Calculated properties

According to r2SCAN meta-GGA, Ga3Al3N4P2 [P3m1] (-4.5% uniaxial strain along [11-20]) has a lattice parameter a of 3.345 Å, a c lattice constant of 16.88 Å, a density of 4.270 g/cm^3, a mean nearest-neighbour (NN) spacing of 1.991 Å, a shortest center-to-vertex distance in the Ga coordination polyhedron of 1.971 Å and a maximum first-shell Ga–neighbour separation r_max of 2.209 Å.
At the DD-RSH-CAM level, K4Cu2AsSb [Amm2] (-3% uniaxial strain along [100], other dimensions held) shows a calculated minimum direct band gap of 2.307 eV.
At the r2SCAN meta-GGA level, GaVO4 [Cmmm] (on the lattice of GaTaO4) shows a calculated E_gap of 0.62 eV.
In experiments on Sb2O3 (Fd-3m), the volume is 17.10 Å³/atom (diffraction). According to PET-OMat-S+D3(BJ) (machine-learned potential), Sb2O3 [P-421c] has an average volume per atom of 15.3 Å³/atom.
At the HSE06 hybrid DFT level, RbKH2I4 [I422] (+3% uniaxial strain along [100]) shows a c lattice constant of 27.20 Å, a density of 3.441 g/cm^3, a mean nearest-neighbour (NN) spacing of 2.370 Å, a shortest center-to-vertex distance in the K coordination polyhedron of 3.722 Å, a maximum first-shell K–neighbour separation r_max of 3.888 Å and an average strain perpendicular to the loading direction of -0.935 %.
According to HSE06 hybrid DFT, Ta5WMn4 [P4/mmm] (at 12 GPa) has a calculated E_gap of 0.00 eV.
Experiment gives CrSi (P213) a volume of 12.33 Å³/atom (diffraction). At the DFT (PBEsol) level, CrSi [P212121] shows an average volume per atom of 11.8 Å³/atom.
According to SevenNet-0 (machine-learned potential), BaPbRu2O6 [P3m1] has a ΔHf of -1.40 eV/atom.
At the DFT (PBEsol) level, Ru7Rh2Ni [P3m1] (-3% biaxial strain in the (0001) plane) shows a density of states within about 0.2 eV of the Fermi energy of 0.952 states/eV per atom, a strain energy of 54.61 meV per atom and a direction-averaged in-plane stress σip (positive for tension) of -23.83 GPa.
At the mBEEF level, YScTe4 [C2/c] shows a density of states within about 0.4 eV of the Fermi energy of 0.285 states/eV per atom.
According to DFT (PBEsol), Na2AlNiO4 [P2/m] (at 4 GPa) (remark: not the ground state) has a maximum atom-resolved spin moment of 0.758 Bohr magnetons.
At the HSE06 hybrid DFT level, LaScWO6 [P312] shows a calculated minimum direct band gap of 4.913 eV.
According to r²SCAN+D3(BJ), HfTiSSe2Te [Pm] (+2.25% shear strain between [001] and [010]) has a calculated E_gap of 0.00 eV.
According to DFT (PBEsol), A15 Mo3Si (+3% biaxial strain in the (001) plane) has a density of states within about 0.2 eV of the Fermi energy of 0.526 states/eV per atom, a strain energy of 41.33 meV per atom and a direction-averaged in-plane stress σip (positive for tension) of 14.68 GPa.
According to r²SCAN+rVV10, BP [P63/mmc] (-0.75% biaxial strain in the (0001) plane) has a strain perpendicular to the (0001) plane of -0.048 %.
At the DFT (PBEsol) level, Y4IrNi3 [I4/mmm] shows a bulk elastic modulus of 105 GPa.
According to GW (G₀W₀@r²SCAN), Sr2HgAsSb [Cmc21] (+1% biaxial strain in the (001) plane, other dimensions held) has a calculated E_gap of 0.38 eV.
According to MACE-MPA-0 (machine-learned potential), Sb3S3O [P63/m] has a lowest zone-center optical phonon frequency (negative if imaginary) of -93.65 cm⁻¹.
At the DFT (PBEsol) level, Ti2CoPtSi2 [R3m] shows a calculated E_gap of 0.00 eV.
According to r²SCAN+D3(BJ), C4Cl3CoO4Ge [R3] (at 1 GPa) has a conduction-band effective mass of 2.15 m_e.
According to r2SCAN meta-GGA, Y4SbTe3 [Cmmm] has an average volume per atom of 29.5 Å³/atom.
According to r2SCAN meta-GGA, Cu2InAlO4 [P2/m] (+1% biaxial strain in the (100) plane) has a lattice parameter a of 5.385 Å, a unit cell dimension b of 3.089 Å, a c lattice constant of 6.048 Å, a density of 5.813 g/cm^3, a mean nearest-neighbour (NN) spacing of 1.897 Å and a shortest center-to-vertex distance in the O coordination polyhedron of 1.848 Å.
At the PET-OMat-S (machine-learned potential) level, CoAgAl2 [Fm-3m] shows an isotropic shear modulus μ (Hill approximation) of 39.71 GPa, an E_Hill of 108.0 GPa, an elastic modulus C11 of 151.4 GPa, an elastic modulus C12 of 118.0 GPa, an elastic modulus C44 of 70.00 GPa and a Voigt-Reuss-Hill Poisson ratio ν_VRH of 0.360.
At the GLLB-SC level, InAl5N6 [P3m1] (-1% biaxial strain in the (0001) plane) shows a conduction-band effective mass of 0.47 m_e.